Computed values

CoIn$_{2}$ (Fddd, No. 70) (pressure: 5 GPa) was studied in DFT-PBEsol, where its mean atomic volume equals 16.9 Å3/atom. Experiment gives CoIn2 (Fddd) at ambient pressure a volume of 18.46 Å³/atom (diffraction).
Al$_{2}$Cu$_{2}$Hf$_{2}$IrPt (P$\bar{4}$m2, No. 115) was studied in DFT-r2SCAN, where its near-Fermi-level density of states (DOS, window half-width ≈ 0.2 eV) equals 0.466 states/eV per atom.
Within HSEsol, CdCu$_{4}$S$_{8}$Sn$_{2}$Zn (C2, No. 5) ((001) in-plane biaxial strain of +1%) is found to have a calculated direct band gap of 1.243 eV.
Fe$_{3}$In (P6$_{3}$/mmc, No. 194) was studied in SevenNet-0 (machine-learned potential) (remark: without LO-TO splitting), where its highest optical phonon frequency at Γ equals 217 cm-1.
Within GW (G0W0 from r2SCAN), C$_{8}$H$_{10}$ClNO (P$\bar{1}$, No. 2) is found to have a calculated E$_{g}$ of 5.48 eV.
Within DFT-r2SCAN, BaCuSb (P63/mmc) is found to have a D$_{calc}$ of 6.103 g cm⁻³, a mean nearest-neighbour (NN) spacing of 2.962 angstrom, a unit cell dimension a of 4.598 angstrom, a c lattice constant of 9.588 angstrom and an average distance from the Ba site to its 12 nearest neighbors of 3.577 angstrom. In the lab, it shows a = 4.614, c = 9.412 Å (BeZrSi type).
krypton (Fm$\bar{3}$m, No. 225) (pressure: 8 GPa) was studied in BEEF-vdW, where its calculated E$_{g}$ equals 8.14 eV. When Kr (solid) at ambient pressure is measured, the band gap is 11.6 eV (ionization to conduction band bottom).
Within r2SCAN+D3(BJ), platinum(IV) sulfide (R$\bar{3}$m, No. 166) (pressure: 6 GPa) is found to have a calculated E$_{g}$ of 1.02 eV. As measured, PtS2 (P-3m1) at ambient pressure has a band gap of 0.95 eV (layer-type structure).